Computed values

Cd3Y (space group Fm-3m), under 3 GPa; GGA-PBEsol; volume: 21 Å³ per atom [lab value: Cd3Y (Fm-3m) at ambient pressure: volume = 25.45 Å³/atom (diffraction)]